Computed values

[LDA] TiBiTe₂ (space group P-6m2, #187): V/N = 27.2 Å3/atom
[HSE12s] ZrVC (space group I-42d, #122): V/N = 13.6 Å3/atom
[HSE06] Au2CuSn (space group R3m), -0.5% biaxial strain in the (10-10) plane: V/N = 19.1 Å3/atom
[r2SCAN] CoAl₄ (space group I4/m, #87): V/N = 13.8 Å3/atom
[PBEsol] WO3 (space group P4/nmm), -2.4% biaxial strain in the (100) plane: V/N = 13.5 Å3/atom; vs measured: unstrained WO3 (P4/nmm): volume = 13.83 Å³/atom (diffraction)
[PBEsol] potassium sodium niobate (space group R3m, #160): V/N = 12.6 Å3/atom
[LDA] LaPdGe2Si (space group I4mm), -1% biaxial strain in the (100) plane: V/N = 18.7 Å3/atom
[LDA] TaNb5S6 (space group P-31m), +1% biaxial strain in the (0001) plane: V/N = 15.3 Å3/atom
[r2SCAN] Cu2HgSnSSe3 (space group Cm): V/N = 23.8 Å3/atom
[BEEF-vdW] Pt₂CuAl₅ (space group Pm, #6): V/N = 15.1 Å3/atom
[r2SCAN] TaTi₃Mo₄ (space group Pmmm, #47): V/N = 15.9 Å3/atom
[r2SCAN] AuLaO₂ (space group R-3m, #166): V/N = 19.4 Å3/atom
[PBEsol] β-cristobalite silica (space group I-42d, #122), +2% strain applied along the [110] axis: V/N = 15.6 Å3/atom; vs measured: unstrained SiO2 (P3221): volume = 12.56 Å³/atom (diffraction)
[rMS-RPBEl] MgCdZn₂S₄ (space group I-42m, #121), -1.5% strain applied along the [110] axis: V/N = 22.2 Å3/atom
[PBEsol] CaHgO₂ (space group R-3m, #166), +4.5% strain applied along the [11-20] axis: V/N = 17.4 Å3/atom
[PET-OMAD-S (machine-learned potential)] BSi₂As (space group I-42d, #122), at p = 1.5 GPa: V/N = 15.9 Å3/atom
[r2SCAN] Sn2Ge3 (space group C2/m): V/N = 27.5 Å3/atom
[PBEsol] magnesium selenate (space group I-4, #82): V/N = 18.4 Å3/atom
[r2SCAN+D3(BJ)] In₂BiSbS₂ (space group Cm, #8), -1% strain applied along the [010] axis: V/N = 29.7 Å3/atom
[PET-MAD-S 1.6 (machine-learned potential)] ordered CdS₀.₇₅Se₀.₂₅ (space group Pmm2, #25): V/N = 26.2 Å3/atom
[PET-OMat-S (machine-learned potential)] BaPtGaSn₂ (space group I4mm, #107): V/N = 26.0 Å3/atom
[HISS] BiAlO₂S (space group P4mm, #99): V/N = 15.1 Å3/atom
[r2SCAN] HfTaNbC₂ (space group Imm2, #44): V/N = 13.8 Å3/atom
[r2SCAN] Ca₂Cd₃Se₄Te (space group Cm, #8): V/N = 25.5 Å3/atom
[r2SCAN] AgPdAl₂ (space group Fm-3m, #225): V/N = 15.0 Å3/atom
[PBEsol] BaSrGa₄O₈ (space group F-43m, #216): V/N = 13.0 Å3/atom
[GFN1-xTB (tight binding)] Ga₅NP₄ (space group Imm2, #44): V/N = 20.5 Å3/atom
[r2SCAN] Al3Rh2 (space group P-3m1): V/N = 15.3 Å3/atom
[HSE06] NiSi₂P₃ (space group Imm2, #44), +3% strain applied along the [100] axis: V/N = 17.3 Å3/atom
[PBEsol] CdHg₅S₄Te₂ (space group P3m1, #156), +2% strain applied along the [11-20] axis: V/N = 28.2 Å3/atom
[r2SCAN+D3(BJ)] YAl₃O₆ (space group R3, #146): V/N = 9.5 Å3/atom
[PBEsol] BeCd₂S₃ (space group P-3m1, #164): V/N = 17.1 Å3/atom